Computed values

[PBEsol] MgCd7Ga (space group Fmm2): volume = 20.5 A^3/atom
[HSE06] BaLa3(110) surface (space group P4/mmm), 5.2 Å thick film (remark: doubtful: it includes the strain energy of another functional's geometry): surface formation energy = 0.50 J/m2
[HSE06] Au7In6Sn2 (space group R3), point defect Zn(In) (11-fold site), sublattice concentration 1/12: substitution energy = -0.18 eV
[PBEsol] Ba2ZrFeO6 (space group Fm-3m), point defect La(Ba), sublattice concentration 1/6: lattice parameter a = 7.958 Å, average bond length at the dopant site (12 nearest neighbors) = 2.748 Å, atomic volume change ΔΩ/Ω0 = -0.839 %
[r2SCAN] TaAu5 (space group P-62m): ΔEf = -0.03 eV/atom
[r2SCAN] SrCuGe (space group P4/nmm), point defect Li(Cu), sublattice concentration 1/8: lattice parameter a = 4.398 Å, unit-cell parameter c = 7.014 Å, average bond length at the dopant site (4 nearest neighbors) = 2.615 Å, atomic volume change ΔΩ/Ω0 = 0.766 %
[HISS+SOC] SrZnGa(11-20) surface (space group P6_3/mmc), 9.1 Å thick film: calculated band gap = 0.00 eV
[BLYP] Sr3SSe2(010) surface (space group Immm), 6.1 Å thick film (remark: doubtful: it includes the strain energy of another functional's geometry): surface formation energy = 0.24 J/m2
[HSEsol] Mg4La2PtAg(110) surface (space group Amm2), 7.8 Å thick film (remark: doubtful: it includes the strain energy of another functional's geometry): surface formation energy = 1.19 J/m2
[vdW-DF-cx] ZrCo3B2 (space group R-3m), Ti substituting for Zr (site 1 of 2), 1 in 6 (remark: doubtful: it includes the strain energy of another functional's geometry): substitution energy = 0.26 eV
[r2SCAN] CdGeTeO6(11-20) surface (space group P312), 10.1 Å thick film: electron affinity χ = 6.17 eV
[r2SCAN] NaSbS2 (space group C2/m): volume = 22.7 A^3/atom [lab value: NaSbS2 (P-1): volume = 23.95 Å³/atom (diffraction)]
[PBEsol] TiTaW (space group P3m1): ΔEf = -0.04 eV/atom
[PBEsol] orthorhombic barium orthosilicate, point defect Fe(Si), sublattice concentration 1/4: net spin magnetisation per cell = 4 μB, largest single-site spin moment (m_max) = 2.687 μB
[PBEsol] Sr2MnAsO6 (space group I4/m), neutral Mn vacancy, 40-atom cell: mean radial displacement of the defect's first coordination shell (positive outward) = 0.153 Å, max. displacement of host atoms = 0.245 Å
[r2SCAN] ordered Hg0.2Zn0.8S0.6Te0.4(11-20) surface (space group R3m), 8.1 Å thick film: E_vac − E_VBM = 5.78 eV
[PBEsol] GdScSb(100) surface (space group P4/nmm), 8.6 Å thick film: electronic density of states near the Fermi level (within about 0.2 eV) = 1.579 states/eV per atom, electron spin polarization in an energy window around EF = -48.40 %, largest single-site spin moment (m_max) = 6.918 μB
[r2SCAN+SOC] Zr3Ti3NiSb2 (space group P31m), V substituting for Ti, 1 in 9: electronic density of states near the Fermi level (within about 0.4 eV) = 0.877 states/eV per atom
[HSE03] IrGe (space group Pnma), (110) surface, 7.5 Å film (remark: doubtful: it includes the strain energy of another functional's geometry): surface formation energy = 1.94 J/m2
[PBEsol] Sc3Pd2Al3Si(10-10) surface (space group P-62m), 12.2 Å thick film: electronic density of states near the Fermi level (within about 0.2 eV) = 0.524 states/eV per atom
[PBEsol] chromium gallium carbide MAX phase (space group P6_3/mmc), point defect Pb(Ga), 25% Pb doping: lattice parameter a = 2.912 Å, unit-cell parameter c = 12.41 Å, average bond length at the dopant site (12 nearest neighbors) = 2.899 Å, atomic volume change ΔΩ/Ω0 = 5.995 %
[r2SCAN] SrMgAg(001) surface (space group Pnma), 8.8 Å thick film: work function = 2.54 eV
[HSE06] yttrium oxytungstate (space group P4_2/mnm), point defect Mo(W), sublattice concentration 1/4: calculated largest energy gap near the Fermi level = 3.562 eV, calculated energy gap between occupied and unoccupied states = 3.562 eV
[r2SCAN] ordered Zn0.2Hg0.8Se0.4Te0.6 (space group Cm): volume = 31.5 A^3/atom